Computed values

Experiment gives Bi2I4O13 (P212121) a = 5.683, b = 12.394, c = 16.849 Å (163 K, diffraction, on the paper's own axes). We ran PBE0 on Bi2I4O13 [P212121] and found that its lattice constant a is 5.861 Å, its lattice constant b is 12.390 Å and its lattice constant c is 16.937 Å. In experiments on Ru2Ge3 (P-4c2), the volume is 14.76 Å³/atom (diffraction). When high-temperature Ru$_2$Ge$_3$ is calculated with rev-vdW-DF2, the volume is 15.4 Å³ per atom. As measured, AgAsSe2 (R-3m) has a volume of 22.54 Å³/atom (diffraction). We ran SCAN on AgAsSe$_2$ [R-3m] and found that its volume is 21.2 Å³ per atom. When Cr$_3$Ir [Pm-3n] is calculated with revPBE+D3, the formation energy is -0.06 eV per atom. We ran PBE+D3 on Nb5Ge3 [I4/mcm] and found that its formation energy is -0.55 eV per atom. In experiments on Cs4PbBr6 (R-3c), the highest zone-centre phonon is 126 cm⁻¹ (film, Raman spectroscopy). When zero-dimensional perovskite Cs$_4$PbBr$_6$ is calculated with PET-OMat, harmonic, on a structure that the potential relaxed and DFT didn't (remark: without LO-TO splitting), the highest zone-center phonon is 117 cm⁻¹. Measurements on LuPO4 (I41/amd) find a shear modulus of 73.3 GPa (Hill average of elastic constants measured by Brillouin scattering), a Young's modulus of 192.1 GPa (Hill average of elastic constants measured by Brillouin scattering), a Poisson's ratio of 0.31 (Hill average of elastic constants measured by Brillouin scattering), a C11 of 320 GPa (Brillouin scattering), a C12 of 36 GPa (Brillouin scattering) and a C13 of 115 GPa (Brillouin scattering). We ran hybrid DFT (HSE06) on xenotime-type LuPO$_4$ and found that its isotropic shear modulus is 72.7 GPa, its isotropic Young's modulus is 188 GPa, its isotropic Poisson's ratio is 0.295, its elastic constant C11 is 281 GPa, its elastic constant C12 is 30.5 GPa and its elastic constant C13 is 103 GPa. When HoIr [Pm-3m] is calculated with AM05 (remark: 4f moments left out), the magnetic moment is 0.00 μB per atom. Measurements on Si (Fd-3m) find a smallest direct gap of 3.4 eV (300 K). When diamond cubic Si [Fd-3m] is calculated with hybrid DFT (HSE06), the computed least direct gap is 3.32 eV. We ran r2SCAN+U on CuCd(SeO3)2 [P21/c] and found that its lattice constant a is 7.512 Å, its lattice constant b is 10.457 Å, its lattice constant c is 7.289 Å and its cell angle β is 93.83 degrees. As measured, La2O3 (Ia-3) has a volume of 18.62 Å³/atom (diffraction). We ran PBE0 on hexagonal La$_2$O$_3$ and found that its volume is 16.3 Å³ per atom. When MoBr$_3$ [Pmmn] is calculated with rev-vdW-DF2 (remark: in its own antiferromagnetic order), the magnetic moment is 0.00 μB per atom. We ran r2SCAN+rVV10 on Sc$_3$CrO$_6$ [R-3] (remark: the highest polar mode's) and found that its TO phonon at Γ is 639 cm⁻¹. In experiments on NiO (Fm-3m), the highest zone-centre phonon is 399 cm⁻¹ (at room temperature, by infrared reflectivity, on a single crystal). When rocksalt NiO is calculated with rev-vdW-DF2 (remark: without LO-TO splitting), the highest zone-center phonon is 353 cm⁻¹. Measurements on CuS (P63/mmc) find a = 3.782, c = 16.29 Å (55 K, diffraction). We ran r2SCAN0 on covellite CuS and found that its lattice constant a is 3.786 Å and its lattice constant c is 16.348 Å. In the lab, Th3N4 (R-3m) shows a formation enthalpy of -1298 kJ/mol (298 K). When Th$_3$N$_4$ [R-3m] is calculated with optB88-vdW, the formation energy is -1.83 eV per atom.